Calculated properties

Within Hartree-Fock, spinel Ge$_{3}$N$_{4}$ ([001] axis strained uniaxially by -2%) is found to have a calculated VBM–CBM gap of 10.84 eV.
Bi4S4Br2ICl [Fmm2] was studied in r2SCAN+D4+SOC (remark: doubtful), where its hole effective mass (harmonic mean over directions) equals 0.524 m_e.
Within BEEF-vdW, BiTe [Fm-3m] (at the lattice parameters of InTe) (remark: without LO-TO splitting) is found to have a maximum zone-center phonon frequency (no LO-TO splitting) of 113 cm⁻¹. In experiments on BiTe (P-3m1), the highest zone-centre phonon is 128 cm⁻¹ (film, Raman at room temperature).
SbGa3P4 [P3m1] was studied in r²SCAN, where its lowest zone-center optical phonon frequency (negative if imaginary) equals -28.10 cm⁻¹.
Within r²SCAN, Cs2SeF2Cl4 [I4/mmm] (+1.5% uniaxial strain along [110]) is found to have a mean ε$_{trans}$ of -0.371 %.
ZrNbCSn [P-3m1] was studied in r²SCAN, where its volume equals 17.0 Å³/atom.
Within PBEsol, PbSiGe$_{2}$ [Pmm2] is found to have a Debye temperature from elastic wave velocities of 255.9 K.
Within RPA@r2SCAN, HfZrO$_{4}$ [Pmn2$_{1}$] (remark: doubtful: it includes the strain energy of another functional's geometry) is found to have a heat of formation of -3.65 eV atom⁻¹.